## LaVO3 [Pnma], ion: H, by: interstitial, directions: 3
a learned potential (on structures that it relaxed and DFT didn't) results
MLFF-predicted migration energy Em for 3D diffusion of H_i: 0.49 eV

## BiHf4Zr3O16 (-212) surface [P1, triclinic]
r2SCAN results
remark: may be polar
γ_surf: 1.23 J m-2

## Ni2RuWRe2O11F [P-1, triclinic]
r2SCAN results
maximum on-site magnetic moment: 1.61 μB
saturation magnetisation μ_0M_s: 0.00 T
FM stabilisation energy against the most favourable competing order: -17.3 meV per magnetic atom

## Zn2VF6 [P42/mnm]
r2SCAN+U results
enthalpy of formation: -2.73 eV/atom

## CoNi2Si6 (031) surface [Immm, orthorhombic]
the study of adsorption in HSE06 (starting from r2SCAN's structures) results
HSE06 adsorption energy of H: -0.11 eV
HSE06 adsorption energy of S: -0.76 eV
HSE06 adsorption energy difference ΔE_H* − ΔE_S*: 0.65 eV

## PbSnP4N8 [Pc], (011) surface
r2SCAN+rVV10 results
γ_surf: 1.21 J m-2

## Ta4Mo3S14 [R3, rhombohedral]
r2SCAN results
net magnetic moment μ: 0.00 Bohr magnetons per atom

## Ni2FeO2(BO3) [Pbam]
r2SCAN+U results
bulk modulus B0: 191 GPa

## Ba2PdGe [P21/m, monoclinic]
r2SCAN results
crystal density: 5.84 g/cm^3
decomposition energy ΔEd (compound minus competing phases): 18 meV per atom
cohesive energy per atom: 3.69 eV/atom
density of states at the Fermi energy: 0.11 per eV per atom

## Li6Mg5Ni14Cu4Bi16 [R-3m, rhombohedral]
r2SCAN+rVV10 results
cell volume per atom: 19.3 Å3/atom

## Sr2Ag5Zn5 [Pmmm, orthorhombic], Va_Zn× center, in the zinc-rich limit
r2SCAN results
E_f: 0.86 eV

## Pb2Co3VF12 [R3, rhombohedral]
HSE06 results
cell volume per atom: 14.8 Å3/atom

## KNbO2 [P-6m2]
r2SCAN+rVV10 results
bulk modulus B0: 158 GPa

## ErPdSb [F-43m, cubic]
r2SCAN results
remark: 4f levels left out
calculated VBM–CBM gap: 0.27 eV
measured: band gap = 0.28 eV (polycrystal, Arrhenius slope of high-temperature resistivity)

## MgZnAs2 [P21/c]
r2SCAN+rVV10 results
bulk modulus B0: 64 GPa

## SrLaMnAlO6 [F-43m, cubic]
r2SCAN+rVV10 results
enthalpy of formation: -3.20 eV/atom

## Ag3In [P63/mmc]
r2SCAN results
crystal density: 9.92 g/cm^3
decomposition energy ΔEd (compound minus competing phases): -2 meV per atom
cohesive energy per atom: 2.81 eV/atom
density of states at the Fermi energy: 0.31 per eV per atom

## NiIrSb2 (120) surface [Pnnm, orthorhombic], without spin polarization
r2SCAN+rVV10 results
work function φ: 4.77 eV

## TaZnGaAl (111) surface [Pmmm, orthorhombic]
RPBE results
Ead of O using RPBE: -0.98 eV
E_ads of H2O (RPBE): -0.25 eV
RPBE adsorption energy difference ΔE_O − ΔE_H2O: -0.73 eV

## WRe7 [Fm-3m]
r2SCAN results
enthalpy of formation: 0.10 eV/atom

## CsTaWN4 (100) surface [I-4, tetragonal]
r2SCAN+rVV10 results
remark: perhaps lowered by a distortion
γ_surf: 1.50 J m-2

## Y2WIr3 (20-25) surface [R-3m, rhombohedral]
r2SCAN results
work function φ: 3.41 eV

## ZnZr4N3 (10-12) surface [P63/mmc, hexagonal]
r2SCAN results
γ_surf: 1.97 J m-2

## Ba2Pd3 (041) surface [Cmce, orthorhombic]
r2SCAN results
γ_surf: 0.75 J m-2